DFT results

[BEEF-vdW] rock-salt HfN: elastic constant C33 = 581 GPa, elastic constant C44 = 111 GPa, elastic constant C66 = 111 GPa [experiment: C44 150 GPa (rock salt)]
[SCAN] Cs3Sb2Br9 (No. 164): lattice constant a = 7.914 Å, lattice constant c = 9.761 Å [experiment: a = 7.896, c = 9.699 Å (trigonal layered halide perovskite, synchrotron powder XRD)]
[r²SCAN0] Pd2Si (P-62m): magnetic moment = 0.00 μB/atom
[MS2] Zn2Mo3O8 (No. 186): formation energy = -1.83 eV/atom
[AM05] RbAg2SbS4 (No. 154): volume = 26.5 Å³/atom [experiment: volume 26.49 Å³/atom (diffraction)]
[PBE0] orthorhombic CuFe2S3: formation energy = -0.66 eV/atom
[PBE] Ba3Ta2Se9 (No. 14): volume = 29.8 Å³/atom [experiment: volume 28.37 Å³/atom (273 K, diffraction)]
[vdW-DF2] Na2IrO3 (C2/m): magnetic moment = 0.17 μB/atom
[RPBE] GdRh2Si2 (No. 139) (remark: in its own antiferromagnetic order): magnetic moment = 0.00 μB/atom
[vdW-DF3-opt2] orthorhombic CaCl2 (Pnnm): formation energy = -2.63 eV/atom [experiment: formation enthalpy -795.1 kJ/mol (298 K, Kubaschewski thermochemical tables)]
[B3LYP] Ce3Pd3Bi4 (No. 220): magnetic moment = 0.06 μB/atom
[r²SCAN+D3] B2 CsBr: highest phonon at Γ with LO-TO splitting = 113 cm⁻¹, LO phonon at Γ = 113 cm⁻¹ [experiment: zone-centre LO phonon 112 cm⁻¹ (infrared reflectivity oscillator fit)]